Simulation summary

* InAl3N4 (P3m1), +3% uniaxial strain along [0001]: PBEsol (remark: without LO-TO splitting) maximum zone-center phonon frequency (no LO-TO splitting) 781 cm^-1
* monoclinic PbBrI (#11), +2% isotropic strain within the (100) plane: rVV10 (remark: without LO-TO splitting) maximum zone-center phonon frequency (no LO-TO splitting) 115 cm^-1
* rhombohedral ordered Hg0.4Zn0.6S0.4Te0.6 (#160), under +3% shear between [1-100] and [11-20]: Stillinger-Weber (force field) (remark: without LO-TO splitting) maximum zone-center phonon frequency (no LO-TO splitting) 402 cm^-1
* NiRhAl2 (P4/mmm): r2SCAN (remark: without LO-TO splitting) maximum zone-center phonon frequency (no LO-TO splitting) 362 cm^-1
* rhombohedral Pd3Si2 (#166), (0001) plane strained biaxially by +2.4%, remaining dimensions unchanged: r2SCAN (remark: without LO-TO splitting) maximum zone-center phonon frequency (no LO-TO splitting) 356 cm^-1
* trigonal BaInAlGe2 (#156): PET-OMAD-S (machine-learned potential) (remark: without LO-TO splitting) maximum zone-center phonon frequency (no LO-TO splitting) 241 cm^-1
* InGa3NAs3 (Amm2): r2SCAN (remark: without LO-TO splitting) maximum zone-center phonon frequency (no LO-TO splitting) 452 cm^-1
* Pt2ZrS4Te2 (P3m1): r2SCAN+rVV10 (remark: without LO-TO splitting) maximum zone-center phonon frequency (no LO-TO splitting) 327 cm^-1
* L12 NbRu3 (Pm-3m): HISS (remark: without LO-TO splitting) maximum zone-center phonon frequency (no LO-TO splitting) 210 cm^-1
* double perovskite Sr2AlTaO6 (Fm-3m): r2SCAN (remark: without LO-TO splitting) maximum zone-center phonon frequency (no LO-TO splitting) 870 cm^-1
* TaF4 (I4/mmm): r2SCAN+D3(BJ) (remark: without LO-TO splitting) maximum zone-center phonon frequency (no LO-TO splitting) 646 cm^-1
* rhombohedral Mg2Ga3 (#166): PBEsol (remark: without LO-TO splitting) maximum zone-center phonon frequency (no LO-TO splitting) 266 cm^-1
* monoclinic RbTlPdF3Br (#6): PBEsol (remark: without LO-TO splitting) maximum zone-center phonon frequency (no LO-TO splitting) 504 cm^-1
* wurtzite aluminium nitride, ε_[0001] = -1%, uniaxial: PET-OMat-S (machine-learned potential) (remark: without LO-TO splitting) maximum zone-center phonon frequency (no LO-TO splitting) 715 cm^-1 [experiment: AlN (F-43m): highest zone-centre phonon 646 cm⁻¹ (film, infrared spectroscopic ellipsometry)]
* FrCsAg2Te2 (P-3m1): PET-MAD-S 1.6 (machine-learned potential) (remark: without LO-TO splitting) maximum zone-center phonon frequency (no LO-TO splitting) 124 cm^-1
* trigonal B2Al4P5As (#156), (0001) plane strained biaxially by +1.5%, remaining dimensions unchanged: HSE06 (remark: without LO-TO splitting) maximum zone-center phonon frequency (no LO-TO splitting) 722 cm^-1